Simulation summary

Compound, Symmetry, System, Method, Remark, Result, measured
SnAg₂PbS₄, "I222, #23", -, DFT-PBEsol, doubtful: it relaxed to a cell whose proportions differ from the given one's by over 8%, volume per atom 23 Å^3/atom, -
Zr₃Ca₄O₁₀, "I4/mmm, #139", -, RS-DDH, -, calculated band gap Eg 5.5 eV, -
β-KrF₂, -, under 4 GPa, HSE06+D3, -, relative change in volume ΔV/V0 -17.88 %, -
B₂SbAs, "Cm, #8", uniaxial strain ε = +3% along [100], HSE12s, -, me* 0.29 m_e, -
Fr₂AsOF₅, "I4mm, #107", under 3 GPa, B3LYP, -, calculated band gap Eg 5.4 eV, -
W₂Ta, "Fd3̄m, #227", -, SCAN, doubtful: it includes the strain energy of another functional's geometry, formation energy 0.1 eV per atom, -
AlGaS2, Cm, -, PET-OMAD-S+D3(BJ) (machine-learned potential), -, volume per atom 20 Å^3/atom, -
TaRuFe2, P4/mmm, -, DFT-PBEsol, -, crystallographic density Dx 12.71 g/cc; average nearest-neighbor distance 2.621 Å; cell length a 3.707 Å; unit-cell parameter c 3.743 Å; average Ta-site bond length (12 nearest neighbors) 2.630 Å, -
C9H5N, P-1, +1.5% biaxial strain in the (001) plane, rVV10, -, volume per atom 11 Å^3/atom, "unstrained C9H5N (P-1): volume 11.57 Å³/atom (173 K, diffraction)"
Ba2SnTe3, C2/c, +0.75% biaxial strain in the (001) plane, DFT-PBEsol, -, me* 0.53 m_e, -
PtMo, "Pmma, #51", (001) plane strained biaxially by +1.5%, MEAM (force field), -, volume per atom 15 Å^3/atom, -
AlB5N6, P3m1, -, DFT-PBEsol, -, volume per atom 7 Å^3/atom, -
Ge5S3Te2, Immm, -, DFT-r2SCAN, -, crystallographic density Dx 5.278 g/cc; average nearest-neighbor distance 2.744 Å; cell length a 3.977 Å; b lattice parameter 5.694 Å; unit-cell parameter c 19.86 Å; average Ge-site bond length (6 nearest neighbors) 2.825 Å, -
ordered In₀.₆Al₀.₄P₀.₂Sb₀.₈, "C2, #5", (001) plane strained biaxially by +1.5%, DFT-r2SCAN, -, me* 0.06 m_e, -
NbBaB₄, "P6/mmm, #191", lattice fixed to that of CaNbB₄, DFT-PBEsol, -, incompressibility 275 GPa, -
Cu₅NiRh₄, "P3m1, #156", (0001) plane strained biaxially by -0.5%, DFT-PBEsol, -, cell length a 2.594 Å; unit-cell parameter c 21.08 Å; crystallographic density Dx 10.65 g/cc; average nearest-neighbor distance 2.545 Å; minimum first-shell distance around Rh 2.539 Å; maximum distance from Rh to its first-shell neighbors 2.658 Å, -
Hf₃S₄SeTe, "P3m1, #156", (0001) plane strained biaxially by +1.6%, r²SCAN+D3(BJ), -, volume per atom 24 Å^3/atom, -
Sn3Si3N8, C2, "+1.5% uniaxial strain along [001], other dimensions held", GW (G0W0@r²SCAN), -, calculated min. direct gap 2.906 eV, -
TaPt2Se3Te3, P3m1, -, LAK, -, "near-Fermi-level density of states (DOS, window half-width ≈ 0.2 eV) 0.399 states/eV per atom", -
Pd₁₂Cr, "Im3̄, #204", -, PBEsol+DMFT, not the ground state, maximum PM-phase persistent d-shell moment 3.403 μ_B; maximum instantaneous local moment of a d shell 3.677 μ_B, -
Sn₅MgO₆, "P4mm, #99", (001) plane strained biaxially by +1%, rev-vdW-DF2, -, mh* (harmonic average over directions) 1.431 m_e; strain energy per atom 1.650 meV per atom; direction-averaged in-plane stress σip (positive for tension) 1.603 GPa, -
Hf2V3Mo2, R-3m, -, DFT-r2SCAN, -, cell length a 4.466 Å; unit-cell parameter c 19.57 Å; crystallographic density Dx 10.34 g/cc; average nearest-neighbor distance 2.662 Å, -
GaAgPdBa, "R3m, #160", -, DFT-PBEsol, -, elastic stiffness coefficient c13 31.19 GPa; elastic stiffness coefficient c33 71.28 GPa; elastic stiffness coefficient c44 13.12 GPa; Poisson's ratio (Voigt–Reuss–Hill average) 0.336; polycrystalline longitudinal sound velocity 3.337 km s⁻¹; transverse sound velocity vt of the polycrystalline aggregate 1.658 km s⁻¹, -
C₂N₂Te₂, "P2₁2₁2₁, #19", under 4 GPa, GLLB-SC, -, calculated min. direct gap 3.067 eV, -
Hf5RhRu4, P4/mmm, +1% biaxial strain in the (001) plane, DFT-r2SCAN, -, volume per atom 17 Å^3/atom, -
Hf2S2SeTe, Cm, at 2 GPa, rev-vdW-DF2, -, "near-Fermi-level density of states (DOS, window half-width ≈ 0.2 eV) 0.113 states/eV per atom", -
Ni₃Co₂Si₁₀, "Immm, #71", +2.4% biaxial (001) strain at constant perpendicular cell length, revTPSS, -, "near-Fermi-level density of states (DOS, window half-width ≈ 0.4 eV) 0.200 states/eV per atom", -
InAg₄Au, "Cmmm, #65", -, DFT-PBEsol, -, incompressibility 117 GPa, -
Pt₅Fe, "P4/mmm, #123", -, TM, -, "near-Fermi-level density of states (DOS, window half-width ≈ 0.2 eV) 1.227 states/eV per atom; spin polarization ratio near the Fermi energy 2.22 %; largest atomic spin magnetic moment 3.027 μ_B", -
ordered Ba₅N₂Se₀.₅S₁.₅, "P1, #1", -, DFT-r2SCAN, -, transverse sound velocity vt of the polycrystalline aggregate 1.672 km s⁻¹; Debye temperature from elastic wave velocities 177.3 K, -
CuSiO3, Pmma, -, rev-vdW-DF2, not the ground state; doubtful: the gap is so narrow that the bands may be inverted, me* 2.45 m_e, -
LuSiO, "R3̄m, #166", -, DFT-r2SCAN, -, calculated band gap Eg 0.9 eV, -